rock-salt BaS (Fm-3m, no. 225) | DFT-PBEsol | ⟨ε∞⟩: 4.989 | direction-averaged n(0): 2.234 | Δn (ne − no): 0.000; vs experimental value: electronic permittivity 4.5 (rock-salt), refractive index 2.155 (at 589 nm)
Mg1 Pb1 S1 Se1 (P3m1, no. 156) | DFT-PBE (remark: doubtful) | ⟨ε∞⟩: 10.09 | direction-averaged n(0): 3.176